Computed values

When As4 Ga1 In5 P2 [P4mm, no. 99] (external pressure of 1.5 GPa) is calculated with PBEsol, the volume per atom is 21 Å3/atom. When As1 Ga1 Ni5 [P4/mmm, no. 123] (at the lattice parameters of Ni5MgAs) is calculated with HSE06, the near-Fermi-level density of states (DOS, window half-width ≈ 0.2 eV) is 0.114 states/eV per atom. When Ba1 La1 Mg1 Sr1 Te4 [P2/m, no. 10] is calculated with PET-OMat-S (machine-learned potential) (remark: without LO-TO splitting), the top zone-centre optical mode is 166 cm⁻¹. We ran SevenNet-0 (machine-learned potential) on Cu4 Li1 Pt7 [Pmm2, no. 25] and found that its volume per atom is 14 Å3/atom. When Pt2 S3 Se3 Ti1 [P3m1, no. 156] (-0.8% biaxial strain parallel to (0001)) is calculated with HSE06+D3, the unit-cell edge length a is 3.539 angstrom, the lattice parameter c is 17.10 angstrom, the mass per unit volume is 6.906 g/cc, the average nearest-neighbour interatomic distance is 2.427 angstrom, the smallest first-neighbour distance of platinum is 2.383 angstrom and the longest Pt bond length in the first coordination shell is 2.456 angstrom. When CoNiCl6 [P-31m] is calculated with PBEsol, the near-Fermi-level density of states (DOS, window half-width ≈ 0.2 eV) is 0.493 states/eV per atom, the spin polarization near E_F is 96.66 % and the largest on-site spin moment is 0.781 μ_B. We ran LDA on As1 I1 Te1 [P21/m, no. 11] (-1.2% biaxial strain parallel to (100)) and found that its hole conductivity effective mass (directional harmonic mean) is 0.673 m_0. When ordered Hf3Zr0.5Ti0.5O [P4/mmm, no. 123] is calculated with PBEsol, the bulk modulus K is 147 GPa. When Cl6 Pb1 Si1 [Fm-3m, no. 225] is calculated with HSEsol+SOC, the theoretical direct band gap is 2.846 eV. When Co3 Cu1 Ni2 [P4mm, no. 99] is calculated with PBEsol, the near-Fermi-level density of states (DOS, window half-width ≈ 0.2 eV) is 1.027 states/eV per atom, the spin polarization near E_F is -67.56 % and the largest on-site spin moment is 1.614 μ_B. When ordered BaMg0.75Zn0.25 [P4/mmm, no. 123] is calculated with HSE06, the lowest zone-center optical phonon frequency (negative if imaginary) is 38.87 cm⁻¹. When Cu1 Ni2 Ti3 [P-3m1, no. 164] is calculated with MACE-MPA-0 (machine-learned potential), the lowest zone-center optical phonon frequency (negative if imaginary) is 91.57 cm⁻¹. When ordered Cs1.5Rb1.5Bi [P3m1, no. 156] (+1.6% biaxial strain parallel to (0001)) is calculated with HSE06, the unit-cell edge length a is 6.661 angstrom, the lattice parameter c is 11.89 angstrom, the mass per unit volume is 3.899 g/cc, the average nearest-neighbour interatomic distance is 3.894 angstrom, the smallest first-neighbour distance of cesium is 3.923 angstrom and the longest Cs bond length in the first coordination shell is 4.362 angstrom. We ran Stillinger-Weber (force field) on ordered Cd0.375Hg0.125Zn0.5Se [R3m, no. 160] and found that its bulk modulus K is 60 GPa. When Ag1 Cu2 Sc2 [I4/mmm, no. 139] is calculated with PET-MAD-S 1.6 (machine-learned potential), the elastic stiffness constant C44 is 44.44 GPa, the ν_H is 0.326, the polycrystalline longitudinal sound velocity is 4.589 km/s, the transverse sound velocity v_t of the polycrystalline aggregate is 2.334 km/s and the θ_D from elastic constants is 303.3 K. We ran r2SCAN on Fe1 In5 Y1 [P4/mmm, no. 123] (remark: not the ground state) and found that its volume per atom is 23 Å3/atom. When Cs2 F4 In1 K1 [Cm, no. 8] is calculated with WC, the volume per atom is 24 Å3/atom. When C10H8N2O2Te [P-1, no. 2] is calculated with optB88-vdW, the theoretical energy gap is 1.6 eV. We ran r²SCAN+D3(BJ)-ATM on C4H9NO4Se [Pc, no. 7] and found that its volume per atom is 10 Å3/atom. We ran r2SCAN on W3MoO12 [I4mm] (remark: doubtful: two programs disagree under PBEsol) and found that its average nearest-neighbour interatomic distance is 1.820 angstrom and its smallest first-neighbour distance of molybdenum is 1.721 angstrom. We ran rVV10 on C1 O2 [P42/mnm, no. 136] (external pressure of 1.5 GPa) and found that its lowest zone-center optical phonon frequency (negative if imaginary) is 122.2 cm⁻¹. We ran evGW@r²SCAN on Ag1 S1 Sc1 Se2 Sr1 [Cmcm, no. 63] and found that its theoretical energy gap is 2.8 eV. We ran LDA on C6H6N2OSe2 [P21, no. 4] (at the lattice parameters of C6H6N2OS2) and found that its hole conductivity effective mass (directional harmonic mean) is 1.913 m_0. When Co7Ag [P-6m2] (+2.4% uniaxial strain along [11-20], other dimensions held) is calculated with PBEsol, the average nearest-neighbour interatomic distance is 2.456 angstrom, the smallest first-neighbour distance of silver is 2.535 angstrom and the longest Ag bond length in the first coordination shell is 2.585 angstrom. When C6H8Br4Hg2N2 [P-1] is calculated with PET-MAD-S 1.6+D3(BJ) (machine-learned potential), the G_Hill is 5.36 GPa, the Hill Young's modulus E_H is 14.00 GPa and the ν_H is 0.306. We ran r2SCAN on NbRu2Ni [P4/mmm] (-3.6% biaxial strain in the (100) plane) and found that its lattice parameter c is 3.589 angstrom, its mass per unit volume is 11.12 g/cc, its average nearest-neighbour interatomic distance is 2.577 angstrom, its smallest first-neighbour distance of ruthenium is 2.577 angstrom, its longest Ru bond length in the first coordination shell is 2.717 angstrom and its relative change in the (100) interplanar spacing is 3.667 %. We ran LDA on BaMnP [P4/nmm] and found that its near-Fermi-level density of states (DOS, window half-width ≈ 0.2 eV) is 0.974 states/eV per atom, its spin polarization near E_F is -36.03 %, its largest on-site spin moment is 1.163 μ_B, its magneto-crystalline anisotropy energy per atom (positive values indicate an easy axis) is 0.073 meV/atom, its MAE density (easy axis if positive) is 0.500 MJ/m³ and its orbital moment m_orb of the most strongly magnetic element is 0.030 μ_B. We ran LDA on Xe [P63/mmc] (at 4.5 GPa) (remark: without LO-TO splitting) and found that its top zone-centre optical mode is 106 cm⁻¹. We ran r²SCAN+D3(BJ) on Cl1 O1 Ti1 [Pmmn, no. 59] ([010] axis strained uniaxially by -0.75%) and found that its theoretical energy gap is 0.0 eV. As measured, unstrained Cl1 O1 Ti1 (Pmmn) has an optical gap of 2.0 eV (at an unstated temperature, by optical spectroscopy). We ran LDA+U on Mn2NiO8 [P-3] (spins up-up-down) and found that its net spin moment is 0.1 μ_B/atom. We ran HSE06 on Hg1 S1 Sn1 [Cmcm, no. 63] (external pressure of 1 GPa) and found that its theoretical energy gap is 0.0 eV. We ran r2SCAN on Co4 Ga3 V1 [Cmmm, no. 65] (Cmmm-ordered, unlike-pair fraction 33%) and found that its mass per unit volume is 8.782 g/cc and its average nearest-neighbour interatomic distance is 2.448 angstrom.